Simulation summary

## CrFeB2 in Amm2
r2SCAN results
E_f: -0.3 eV/atom

## InScO3 in Ibca, #73
r2SCAN results
mass per unit volume: 5.51 g/cc
E_hull (compound itself excluded from the hull): 30 meV/atom
crystal binding energy relative to isolated atoms: 5.81 eV/atom

## InP: InP with 1 Be, 1 Mg and 2 H added, and 2 In removed, structure f51c07
Our DFT code (PBEsol) results
total energy change from the initial state: 0.39 eV

## HO–Si–NH–Si–H dimers
PBE results
combined strain and steric hindrance energy: -0.03 eV per dimer
ionisation energy: 4.15 eV

## InScSe2 in R-3m, #166
r2SCAN results
volume: 26 A^3/atom

## CuInSe2, doped with 10^18 cm⁻³ Cd, grown at 450 °C with anion share 0.95 and copper share 1
Our DFT code (r2SCAN) results
log₁₀ of the free-hole density n_h in cm⁻³: 20.94
log₁₀ of the concentration of compensating charges in cm⁻³: 16.9
chemical-potential supersaturation: -0.392 eV

## Na2HfBr6 in R-3
r2SCAN+rVV10 results
mass per unit volume: 4.38 g/cc
E_hull (compound itself excluded from the hull): -20 meV/atom
crystal binding energy relative to isolated atoms: 3.68 eV/atom

## Y2Ca5Se8 in Immm, #71
r2SCAN results
net magnetic moment μ: 0.0 μB per atom

## Dy2Ba3O5Cl2 in I4/mmm, #139
HSE06 results
remark: 4f levels left out
theoretical energy band gap: 5.0 eV

## Ir3Sc2Si in P6_3/mmc, #194
r2SCAN results
E_f: -1.1 eV/atom

## NaLiTiF6 in P312, (11-22) surface, against: InP
band alignment (HSE06, as a correction to r2SCAN+rVV10) results
HSE06 conduction band offset relative to InP: -0.05 eV
HSE06 valence band offset (hole barrier) from InP: 5.90 eV
barrier height min(Φ_e, Φ_h) from InP at the HSE06 level: -0.05 eV

## Tl PKA in GaAs (ε = −0.25%)
PBEsol Born-Oppenheimer dynamics results
minimum recoil energy for displacement: 8.11 eV

## ThBrF3 in Pnma, #62
r2SCAN+rVV10 results
net magnetic moment μ: 0.0 μB per atom

## MoS2 with 10^19 niobium dopant atoms per cubic centimetre, synthesized at 700 °C with the anion share set to 0.3
Our DFT code (r2SCAN) results
log₁₀ of the free-hole density n_h in cm⁻³: 18.46
log10 of the solubility limit in cm⁻³: 20.13
chemical-potential supersaturation: -0.513 eV

## SnSe, doped with 10^19.25 cm⁻³ Na, grown at 700 °C with anion share 1
VASP (PBEsol with hybrid band edges) results
log₁₀ of the free-hole density n_h in cm⁻³: 19.80
E_A − E_V: 0.00163 eV
log₁₀ of the concentration of compensating charges in cm⁻³: 15.99
chemical-potential supersaturation: -0.404 eV

## beta-Cu2BaS2
r2SCAN+rVV10 results
net magnetic moment μ: 0.0 μB per atom

## (010)-oriented PdY surface in Cmcm, #63
r2SCAN results
work function Φ: 3.0 eV

## H–Si–Si(O)(O)–OCH3 surface dimer under −0.5% strain
r2SCAN ΔSCF with a full core hole results
O 1s binding energy shift: 0.35 eV
shift in 2p binding energy of the Si atom on the left: 0.50 eV

## BiO2 in Fm-3m
PBE results
net magnetic moment μ: 0.0 μB per atom

## SnMgI4 in P2/c, #13
r2SCAN+rVV10 results
volume: 38 A^3/atom

## SnS with 10^18.6 sodium dopant atoms per cubic centimetre, synthesized at 300 °C with the anion share set to 1
HSE (33% exact exchange) defect energies in mass action results
log₁₀ of the free-hole density n_h in cm⁻³: 18.61
chemical-potential supersaturation: -0.0952 eV

## zircon dysprosium vanadate
PBEsol results
volume: 13 A^3/atom
experiment: volume 13.42 Å³/atom (diffraction)

## (0001)-oriented CdCaSi surface in P6_3/mmc, #194, same orientation, cut at a different position
r2SCAN results
surface energy per unit area: 1.1 J m⁻²

## 2H-molybdenum diselenide
optB86b-vdW results
net magnetic moment μ: 0.0 μB per atom

## CaIrPdSi2 in I-4m2
r2SCAN results
volume: 17 A^3/atom

## (110)-oriented Heusler GaZrNi2 surface, non-spin-polarized
PBE results
surface energy per unit area: 1.5 J m⁻²

## LaMg3 in Fm-3m, (111) surface
r2SCAN+rVV10 results
surface energy per unit area: 1.1 J m⁻²

## Zn3S2F2 in Cm, #8
r2SCAN results
E_f: -1.5 eV/atom

## Si grown at 1200 °C and doped with B to 10^19.5 cm⁻³
HSE (25% exact exchange in Si, 33% in Ge) defect energies with mass action results
log₁₀ of the free-hole density n_h in cm⁻³: 19.50
chemical-potential supersaturation: -0.0864 eV

## Na5C2H3Cl5 in P2/m
r2SCAN results
volume: 17 A^3/atom

## Cs6LaScAs4O16 in P2/c, #13
r2SCAN results
volume: 19 A^3/atom

## YbPdSb in Pnma
r2SCAN results
net magnetic moment μ: 0.0 μB per atom